rev-vdW-DF2 predicts that AgLi7O4 (space group Cm) (lattice fixed to that of NaLi7O4) has a theoretical minimum direct energy gap of 2.179 eV.
GW (G₀W₀@PBE) predicts that GaAlN2 (space group P4/mmm) (-3% uniaxial strain along [001]) has a theoretical minimum direct energy gap of 2.721 eV.
PW91 predicts that paraelectric LiNbO3 (space group R-3c) (at 8 GPa) has a theoretical minimum direct energy gap of 2.788 eV. In experiments on LiNbO3 (R3c) at ambient pressure, the smallest direct gap is 4.3 eV (single crystal, 298 K, direct transition).
HSE06@PBE gives CdHgS2 (space group P-4m2) (sheared by +4.5% between the [110] and [001] axes) a theoretical minimum direct energy gap of 1.103 eV.
PBE+D3(BJ) predicts that AlGa2N3 (space group Imm2) has a theoretical minimum direct energy gap of 2.457 eV. Experiment gives AlGa2N3 (alloy, P63mc) a band gap of 4.09 eV (film, photoluminescence peak).
LDA (VWN) gives HfSiO4 (space group Cmmm) a theoretical minimum direct energy gap of 1.791 eV.
HSE06 gives Al2O3 (space group Cmc2_1) a theoretical minimum direct energy gap of 5.995 eV. When Al2O3 (α (corundum), R-3c) is measured, the band gap is 9.0 eV (approximate value).
PBE+D3(BJ) gives InS (space group R3m) (lattice fixed to that of InSe) a theoretical minimum direct energy gap of 0.387 eV. As measured, unstrained InS (Pnnm) has a smallest direct gap of 2.45 eV (single crystal, 290 K, electroreflectance).
HSE06 predicts that Mg2HgZnO4 (space group Amm2) has a theoretical minimum direct energy gap of 1.963 eV.
LDA predicts that Sc3InN4 (space group Pm-3m) has a theoretical minimum direct energy gap of 0.585 eV.
HSE06@PBE predicts that a sheet of GaSe (+1% uniaxial strain along a shortest lattice vector) has a theoretical minimum direct energy gap of 2.793 eV.
GW (G₀W₀@PBE) gives h-BN (+3% biaxial strain parallel to (0001)) a theoretical minimum direct energy gap of 4.790 eV. In the lab, BN (hexagonal (layered), P63/mmc) shows a smallest direct gap of 6.42 eV (film, 300 K, photocurrent excitation spectroscopy).
GW (G₀W₀@PBEsol) gives rhombohedral perovskite KNbO3 a theoretical minimum direct energy gap of 5.115 eV.
HSE06@PBE predicts that AlB3N3P (space group Cm) (+2% biaxial strain parallel to (001)) has a theoretical minimum direct energy gap of 2.352 eV.
GLLB-SC gives MgZnO2 (space group Pmm2) a theoretical minimum direct energy gap of 4.217 eV. When MgZnO2 (alloy, P63mc) is measured, the band gap is 4.5 eV (film).
r2SCAN predicts that 4H-SiC has a theoretical minimum direct energy gap of 3.789 eV. Measurements on SiC (cubic, F-43m) find a smallest direct gap of 6.0 eV (300 K).
HSE06@PBE predicts that InGaAl4P6 (space group C222) has a theoretical minimum direct energy gap of 2.289 eV.
HSE06@PBE predicts that Sr2HfZrO6 (space group P4/mmm) has a theoretical minimum direct energy gap of 5.690 eV.
GLLB-SC gives SiO2 (space group P6422) (+1.5% uniaxial strain along [1-100]) a theoretical minimum direct energy gap of 9.972 eV. In the lab, unstrained SiO2 (P42/mnm) shows an optical gap of 8.75 eV (single crystal, 290 K, optical absorption threshold).
PBE0@PBE gives CaTa2O6 (space group P4_2/mnm) (+2.4% biaxial strain in (100), no Poisson relaxation) a theoretical minimum direct energy gap of 4.887 eV.
HSE06@PBE predicts that Ba2CdHgSe4 (space group Pmn2_1) has a theoretical minimum direct energy gap of 1.803 eV.
PBEsol predicts that PbHg3S4 (space group R3m) has a theoretical minimum direct energy gap of 0.267 eV.
PBE gives In6P5As (space group R3) a theoretical minimum direct energy gap of 0.321 eV.
GW (G₀W₀@PBE) predicts that InAlN2 (space group P3m1) (+0.75% [0001] uniaxial strain) has a theoretical minimum direct energy gap of 1.625 eV. Experiment gives Al0.5In0.5N (alloy, wurtzite, P63mc) an optical gap of 2.56 eV (film, sputtered on sapphire, degenerate n-type 10^20-10^21 cm-3, Burstein-Moss shifted).
HSE06@PBE predicts that GaAl3Sb4 (space group P-4m2) (at 2 GPa) has a theoretical minimum direct energy gap of 1.567 eV.
GW (G₀W₀@PBE) gives YGaInN3 (space group P3m1) a theoretical minimum direct energy gap of 1.970 eV.
GW (G₀W₀@LDA) predicts that wurtzite BAs has a theoretical minimum direct energy gap of 2.671 eV. Experimentally, BAs (zinc blende, F-43m) has a smallest direct gap of 4.12 eV (300 K, spectroscopic ellipsometry).
HSE06@PBE predicts that Lu3TaO7 (space group Cmmm) has a theoretical minimum direct energy gap of 4.915 eV.
GW (G₀W₀@PBE) predicts that tetragonal PbTiO3 (space group P4mm) (+1.2% uniaxial strain along [001]) has a theoretical minimum direct energy gap of 4.500 eV.
PW91 predicts that an ultrathin sheet of PTeAsSe2 (remark: doubtful: the gap is so narrow that the bands may be crossed or inverted) has a theoretical minimum direct energy gap of 0.351 eV.
optB86b-vdW gives HfGeSi4N8 (space group Pm) (-2.4% biaxial strain parallel to (001)) a theoretical minimum direct energy gap of 2.597 eV.
PW91 predicts that ScInGa2O6 (space group R3) has a theoretical minimum direct energy gap of 3.050 eV.